MACE-MPA-0 (machine-learned potential) gives Sc2Pt3Si2 (space group Pbam) a cell volume per atom of 16.2 Å3/atom. As measured, Sc2Pt3Si2 (Pbam) has a volume of 15.87 Å³/atom (298 K, diffraction).
PET-OMAD-S (machine-learned potential) predicts that ZnCd3Te4 (space group Pm-3m) has a polycrystalline shear modulus in the Voigt-Reuss-Hill approximation of 21.81 GPa, a polycrystalline Young's modulus (Hill) of 58.37 GPa, a max. Γ phonon freq. (computed cell) of 142.3 1/cm, a Poisson's ratio (Voigt–Reuss–Hill average) of 0.338, a speed of sound (longitudinal, polycrystalline) of 3.498 km s⁻¹ and a polycrystalline transverse sound velocity of 1.731 km s⁻¹.